{"formula": "barium niobium titanium oxide (Ba₂NbTiO₆)", "sg": "#123", "case": "N-for-O substitution (N_O) (next to 2 Ti), substituted fraction x = 1/24", "xc": "PBEsol", "ΔE_sub [eV]": 3.4}
{"formula": "O₄S₃TeZr₄", "sg": "#146", "xc": "MACE-MPA-0 (machine-learned potential)", "B0 [GPa]": 117}
{"formula": "2H-GaP", "xc": "PBE", "cell volume per atom [Å³/atom]": 21, "experiment": "GaP (F-43m): volume 20.24 Å³/atom (diffraction)"}
{"formula": "bixbyite O₃Y₂", "case": "Sc-for-Y substitution (Sc_Y) (site 2 of 2), substituted fraction x = 1/16", "xc": "PBE", "ΔE_sub [eV]": 0.3}
{"formula": "CSi₃", "sg": "#8", "xc": "LDA", "DOS within ~0.4 eV of EF [states/eV per atom]": 0.182}
{"formula": "(11-20)-oriented MgS₂Se₂Zn₃ surface", "sg": "#156", "case": "10.0-Å-thick slab", "xc": "PET-OMat-S (machine-learned potential)", "E_surf [J/m^2]": 0.3}
{"formula": "GeSiTi₂", "sg": "#11", "case": "neutral Ti vacancy defect (Vac_Ti) (site 4 of 4), supercell of 32 atoms", "xc": "PBE", "DOS within ~0.4 eV of EF [states/eV per atom]": 0.491}
{"formula": "Ge₄PdPt₇Si₄", "sg": "#8", "xc": "PBEsol", "remark": "doubtful: it includes the strain energy of another functional's geometry", "formation enthalpy [eV/atom]": -0.6}
{"formula": "(0001)-oriented hexagonal close-packed Ni surface", "case": "6.0-Å-thick slab", "xc": "PBEsol", "magnetic moment [μB per atom]": 0.6}
{"formula": "InAl2GaSe6", "sg": "Cm", "case": "sheet, 1 layer", "xc": "PBE+D3", "remark": "doubtful", "E_vac − E_VBM [eV]": 5.7}
{"formula": "MoSSe", "sg": "#187", "case": "neutral S vacancy defect (Vac_S), supercell of 24 atoms", "xc": "PBE+D3(BJ)", "average outward displacement of the defect's nearest neighbors [Å]": -0.020, "maximum atomic displacement in the host lattice [Å]": 0.046}
{"formula": "lithium titanium oxide (Li₄TiO₄)", "sg": "#63", "case": "neutral native O interstitial (Oᵢ), supercell of 36 atoms", "xc": "vdW-DF-cx", "computed widest band gap in the vicinity of the Fermi level [eV]": 3.710, "computed HOMO-LUMO energy gap ΔEHL [eV]": 3.710}
{"formula": "As₄Si₃", "sg": "#215", "case": "neutral Si vacancy defect (Vac_Si), Si-rich case, periodic cell with 28 atoms", "xc": "LDA", "formation energy E_f [eV]": 1.1}
{"formula": "CuAu-ordered AlGaN₂", "sg": "#115", "case": "P-for-N substitution (P_N), substituted fraction x = 1/16", "xc": "HSE06@PBE", "computed widest band gap in the vicinity of the Fermi level [eV]": 2.852, "computed HOMO-LUMO energy gap ΔEHL [eV]": 2.852}
{"formula": "scandium zinc silicide (ScZnSi)", "sg": "#187", "xc": "PBE", "DOS within ~0.4 eV of EF [states/eV per atom]": 0.445}
{"formula": "orthorhombic Ca₂Si", "case": "Co-for-Ca substitution (Co_Ca) (4-fold site), substituted fraction x = 1/16", "xc": "PBEsol", "a [Å]": 7.486, "b lattice parameter [Å]": 4.783, "cell parameter along the c axis [Å]": 8.569, "average bond length at the dopant site (4 nearest neighbors) [Å]": 2.492, "relative change in volume per atom [%]": -3.809}
{"formula": "(110)-oriented body-centered cubic Ta surface", "case": "7.0-Å-thick slab", "xc": "PBE", "workfunction [eV]": 4.8, "experiment": "work function 4.8 eV (bcc, (110) face)"}
{"formula": "cobalt boride (CoB₄)", "sg": "#58", "case": "(010)-oriented surface, 8.0-Å-thick slab", "xc": "PBEsol", "E_surf [J/m^2]": 3.5}
{"formula": "stishovite (O₂Si)", "sg": "#136", "case": "(100)-oriented surface, 12.6-Å-thick slab", "xc": "SevenNet-l3i5+D3(BJ) (machine-learned potential)", "E_surf [J/m^2]": 1.5, "experiment": "O2Si (amorphous): mean surface energy 0.26 J/m² (296 K, total surface energy, anhydrous, heat of solution)"}
{"formula": "hafnium zirconium oxide (HfZrO₄)", "sg": "#14", "case": "(001)-oriented surface, 8.0-Å-thick slab", "xc": "vdW-DF2", "E_vac − E_VBM [eV]": 6.5}
{"formula": "(101)-oriented defect stannite In₂Se₄Zn surface", "case": "10.5-Å-thick slab", "xc": "HSE06@PBE", "computed minimum direct energy gap [eV]": 1.823, "experiment": "In2Se4Zn (I-42m): band gap 2.0 eV (film, 295 K, optical absorption)"}
{"formula": "Sn3S2Se4", "sg": "Cm", "case": "sheet, 1 layer", "xc": "PBE+D3(BJ)", "remark": "doubtful", "E_vac − E_CBM [eV]": 5.1}
{"formula": "O₃SiZn", "sg": "#12", "xc": "PBE", "cell volume per atom [Å³/atom]": 11, "experiment": "O3SiZn (C2/c): volume 11.05 Å³/atom (diffraction)"}
{"formula": "WC-type MoN", "sg": "#187", "xc": "PBE", "a [Å]": 2.873, "cell parameter along the c axis [Å]": 2.852, "density [g/cm^3]": 8.960, "⟨dNN⟩ [Å]": 2.187, "minimum nearest-neighbour distance [Å]": 2.187, "experiment": "a = 2.86, c = 2.804 Å (WC type); MoN (hexagonal): density 9.2 g/cm³ (298 K)"}
{"formula": "GePd₃PtSi₃", "sg": "#6", "xc": "LDA", "computed Eg [eV]": 0.0}
{"formula": "Ti-Mo compound TiMo", "case": "(001)-oriented film, t_film ≈ 10 Å, surface ∥ parent {211}_cubic, outermost Ti → Hf", "xc": "PBEsol", "DOS within ~0.2 eV of EF [states/eV per atom]": 1.174}
{"formula": "RuVO4", "sg": "Cmmm", "case": "(100) surface, 13.0 Å film", "xc": "AM05", "computed Eg [eV]": 0.0}
{"formula": "C₂CuN₂S₂", "sg": "#2", "case": "nanosheet, 2 monolayers", "xc": "PBEsol", "remark": "not the ground state; doubtful: the run may have ended in a false, metastable or unconverged electronic or spin state", "DOS within ~0.2 eV of EF [states/eV per atom]": 0.477, "near-EF spin polarization [%]": 0.99, "maximum local spin moment [μ_B]": 0.039}
{"formula": "copper tin oxide (CuSnO₂)", "sg": "#99", "case": "nanosheet, 4 monolayers", "xc": "PBE+U", "remark": "doubtful", "workfunction [eV]": 4.9}
{"formula": "CoNi2Si6", "sg": "I4/mmm", "case": "(100) surface, 3.8 Å film", "xc": "PBEsol", "workfunction [eV]": 4.7}
{"formula": "(001)-oriented BN₂Sc surface", "sg": "#12", "case": "4.9-Å-thick slab", "xc": "SevenNet-0 (machine-learned potential)", "E_surf [J/m^2]": 0.6}
{"formula": "Ba2Ag2CS", "sg": "P-6m2", "case": "As substituting for C, 1 in 4", "xc": "PBE", "remark": "doubtful: it includes the strain energy of another functional's geometry", "ΔE_sub [eV]": -4.2}